With DFT (LDA), we obtain for PuNi5 (space group P6/mmm) (+0.5% biaxial strain in the (0001) plane) a cell volume per atom of 13 Å^3/atom. In experiments on unstrained PuNi5 (P6/mmm), the volume is 13.62 Å³/atom (diffraction).
Calculations on RbInAsH (space group P63mc) with DFT-PBEsol yield an isotropic shear modulus μ (Hill approximation) of 18.82 GPa, a VRH Young's modulus of 46.56 GPa, a second-order elastic constant C11 of 66.21 GPa, a second-order elastic constant C12 of 26.45 GPa and a second-order elastic constant C13 of 15.34 GPa.
With HSE06+D3, we obtain for the indium selenide InSe (space group C2/m, No. 12) (remark: doubtful: the k-points may have missed a band edge, or a crossing of bands) a calculated Eg (direct) of 2.145 eV. In experiments on InSe (rhombohedral, R3m), the smallest direct gap is 1.35 eV.
With SevenNet-0 (machine-learned potential), we obtain for Zn3GeO4 (space group P1) (remark: without LO-TO splitting) a highest-frequency Γ mode without LO–TO splitting of 683 1/cm.